PBE gives a (100)-oriented slab of HfO2 (ca. 8 Å thick) a valence band maximum below the vacuum level of 7.13 eV.
PBE predicts that MgNaAs (001) in P4/nmm (7.2 Å thick film) has a valence band maximum below the vacuum level of 3.02 eV.
PBE gives a two-dimensional (2D) nanosheet of MoSSe in P-3m1 (1 monolayer) (remark: doubtful) a valence band maximum below the vacuum level of 6.02 eV.
LDA predicts that a two-dimensional (2D) nanosheet of 6R-PbI2 (1 monolayer) has a valence band maximum below the vacuum level of 6.64 eV.
PBE+D3 predicts that the (11-20) surface of Li3N in P6/mmm (12.6 Å film) has a valence band maximum below the vacuum level of 3.62 eV.
PBEsol gives the (11-20) surface of 2H-CuInO2 in P63/mmc (8.3 Å film) a valence band maximum below the vacuum level of 4.58 eV.
HSE06 predicts that a (11-20)-oriented slab of In2PSb (~9 Å thick ({110} of the parent cubic lattice), outermost Sb replaced by Bi) has a valence band maximum below the vacuum level of 4.94 eV.
PBEsol predicts that the (100) surface of InGa2N3 in Cmc21 (9.9 Å film) has a valence band maximum below the vacuum level of 6.12 eV.
PBE+D3 predicts that InAuTe2 (11-20) in R3m (9.1 Å thick film) has a valence band maximum below the vacuum level of 4.99 eV.
r²SCAN predicts that Ge2Sb2Te5 (010) in Cm (12.0 Å thick film) has a valence band maximum below the vacuum level of 4.61 eV.
WC predicts that a (10-10)-oriented slab of ZnTe (ca. 11 Å thick) has a valence band maximum below the vacuum level of 5.13 eV.
revPBE gives α-PbO2-type GeO2 (100) in Pbcn (6.6 Å thick film) a valence band maximum below the vacuum level of 8.27 eV.
PBE predicts that SiSn (110) in F-43m (hydrogen-terminated film, 6.4 Å thick) has a valence band maximum below the vacuum level of 4.74 eV.
PBE predicts that the (11-20) surface of K4ZnP2 in R-3m (8.5 Å film) has a valence band maximum below the vacuum level of 2.77 eV.
PBEsol gives cubic GaV4S8 (001) (4.9 Å thick film) a valence band maximum below the vacuum level of 5.15 eV.
As measured, GaS (P63/mmc) has an ionisation energy of 6.5 eV (ultraviolet photoemission in ultrahigh vacuum). HSE06@PBE predicts that a two-dimensional (2D) nanosheet of GaS in P-6m2 (2-layer stack) has a valence band maximum below the vacuum level of 6.43 eV.